Simulation summary

FeTe2 (iron ditelluride) (P63/mmc) was studied in DFT (LDA), where its density of states at the Fermi level equals 0.576 states/eV per atom, its spin polarisation near the Fermi level equals -1.76 %, its largest spin moment on one atom equals 2.112 μB and its energy relative to the Pnnm structure equals 176.8 meV/atom.

AlGaInO6Sc (Cm) (uniaxially strained by +0.8% along [010]) was studied in DFT-PBE, where its electron effective mass equals 0.34 m_e.

wurtzite BeSe (P63mc) was studied in DFT-PBE, where its theoretical smallest direct gap equals 3.946 eV. When BeSe (zincblende, F-43m) is measured, the smallest direct gap is 5.5 eV (direct gap at zone centre).

ordered W0.25Mo0.75SSe (P3m1) (+2.4% (0001) biaxial strain) was studied in PBE+D3(BJ), where its volume equals 19 Å³/atom.

Within DFT-r2SCAN, NaVSe2O8 (C2/m) is found to have a magnetic moment of 0.0 μB/atom.

Within HSEsol, calcite-type ScBO3 (R-3c) (+3.6% shear strain between [0001] and [1-100]) is found to have a theoretical band gap of 6.2 eV.

hexagonal diamond Si (P63/mmc) was studied in PW91, where its volume equals 20 Å³/atom. Experiment gives Si (Fd-3m) a volume of 20.02 Å³/atom (diffraction).

Within DFT-PBEsol, Al3CuNiRh (Cmcm) is found to have a volume of 13 Å³/atom.

ordered Ti0.5Zr0.5S1.5Se0.5 (P3m1) was studied in DFT (LDA) (remark: doubtful: it includes the strain energy of another functional's geometry), where its formation energy equals -1.6 eV/atom.

Within DFT-PBE, ordered Sc0.5In0.5N (R-3m) is found to have a lowest optical phonon at the zone centre (negative if imaginary) of 124.2 cm⁻¹.

Within rVV10, WMoS2Te2 (P-6m2) (-3% uniaxial strain along [1-100]) is found to have a volume of 22 Å³/atom.

AuCs2I6Tl (P4/mmm) was studied in PET-OMAD-S (machine-learned potential), where its volume equals 42 Å³/atom.

Co2GaLiO4 (C2/m) was studied in WC (remark: doubtful), where its density of states within about 0.2 eV of the Fermi level equals 0.083 states/eV per atom.

Within MACE-MPA-0 (machine-learned potential), CaCdAl (P-62m) is found to have a lowest optical phonon at the zone centre (negative if imaginary) of 69.94 cm⁻¹.

Within PET-OMAD-S (machine-learned potential), TaNbAs2 (R-3m) (remark: without LO-TO splitting) is found to have a highest zone-center phonon of 236 cm-1.

SiC (silicon carbide) (Cm) was studied in DFT-PBE, where its lattice constant a equals 11.00 Å, its lattice constant b equals 2.807 Å, its lattice constant c equals 4.549 Å, its density equals 3.124 g/cm³, its mean distance to the nearest neighbour equals 1.754 Å and its β of the conventional cell equals 114.4 °. Experimentally, SiC (2H wurtzite, P63mc) has a density of 3.2 g/cm³ (single crystal, X-ray density, X-ray diffraction).